DFT results

tetragonal ordered Al0.5Ga0.5P (P-4m2), 2 + 2 superlattice by MACE-MPA-0+D3(BJ) (machine-learned potential) → cell volume per atom 20.2 Å^3/atom
chalcopyrite ZnGeP2 (I-42d) by r2SCAN → cell volume per atom 19.9 Å^3/atom [experimental value: volume = 20.05 Å³/atom (diffraction)]
monoclinic Cd2Hg2S2TeSe (Pm), 2 + 2 superlattice by Stillinger-Weber (force field) → cell volume per atom 27.7 Å^3/atom
rhombohedral Y2CF (R-3m) by LDA → cell volume per atom 15.1 Å^3/atom